First-principles data

[TM] trigonal PbCdSe2 (P3m1), external pressure of 8 GPa: effective mass of electrons = 0.75 m₀
[MACE-MPA-0 (machine-learned potential)] trigonal Pd2AuCuSn4 (P-3m1): average volume per atom = 21.1 A^3/atom
[r²SCAN] Ta2Nb7 (C2/m), at 2 GPa: D(E) averaged from about 0.2 eV below to about 0.2 eV above EF = 1.362 states/eV per atom
[r2SCAN+D3(BJ)] orthorhombic Sc5Bi (Cmmm): D(E) averaged from about 0.2 eV below to about 0.2 eV above EF = 1.529 states/eV per atom
[r²SCAN] monoclinic NiPtBi3 (P21/m), under uniaxial strain of -0.75% in the [001] direction: maximum first-shell bond length around nickel = 2.893 angstrom
[vdW-DF3-opt1] Pd6Cu (R-3): average volume per atom = 14.4 A^3/atom
[B3PW91] trigonal Ba3SrNb2O9 (P-3m1), +2.4% strain along [11-20], no Poisson relaxation: calculated bandgap = 4.67 eV
[WC] trigonal NaLiAgF6 (P-31c) (remark: doubtful: the average over energy may be far from the value at the Fermi level itself, and can even change the other way): D(E) averaged from about 0.4 eV below to about 0.4 eV above EF = 0.612 states/eV per atom
[GGA-PBEsol] tetragonal ordered Zn0.25Cd0.75S (I-42m): average volume per atom = 23.1 A^3/atom
[HSE] hexagonal Pd2Ge (P-62m), same cell size and shape as Ni2Ge (remark: doubtful: it relaxed to a cell whose proportions differ from the given one's by over 8%): calculated bandgap = 0.00 eV
[CHGNet 0.3.0 (machine-learned potential)] A15 V3Au, under uniaxial strain of +1% in the [001] direction: average volume per atom = 14.5 A^3/atom; vs experiment: unstrained V3Au (Pm-3m): volume 15.57 Å³/atom (diffraction)
[MVS] cubic Ce3FeSn (Pm-3m): D(E) averaged from about 0.2 eV below to about 0.2 eV above EF = 2.381 states/eV per atom, spin polarization near the Fermi level = 68.00 %, largest on-site spin moment = 0.766 μ_B
[PET-OMAD-S (machine-learned potential)] trigonal Zr3TaSn2 (P-3m1): single-crystal elastic constant C44 = 23.40 GPa, Poisson's ratio νH in the Hill approximation = 0.375, longitudinal wave velocity of the polycrystalline aggregate = 4.229 km s⁻¹, polycrystalline transverse sound velocity = 1.891 km s⁻¹, θD from the mean sound velocity = 231.6 K
[DFT-LDA] cubic Ag3AsSe4 (P-43m): calculated bandgap = 0.00 eV
[HSE] tetragonal TbMnSb2 (P4/nmm), +2.4% biaxial strain in (001), no Poisson relaxation: D(E) averaged from about 0.2 eV below to about 0.2 eV above EF = 0.368 states/eV per atom, spin polarization near the Fermi level = 27.66 %, largest on-site spin moment = 6.167 μ_B
[r²SCAN] hexagonal Nb4ZnC2As (P-6m2), under biaxial strain of +0.75% in the (0001) plane: D(E) averaged from about 0.2 eV below to about 0.2 eV above EF = 0.335 states/eV per atom, ΔE vs. the undeformed cell = 1.531 meV atom⁻¹, ⟨σ∥⟩ (tension positive) = 2.374 GPa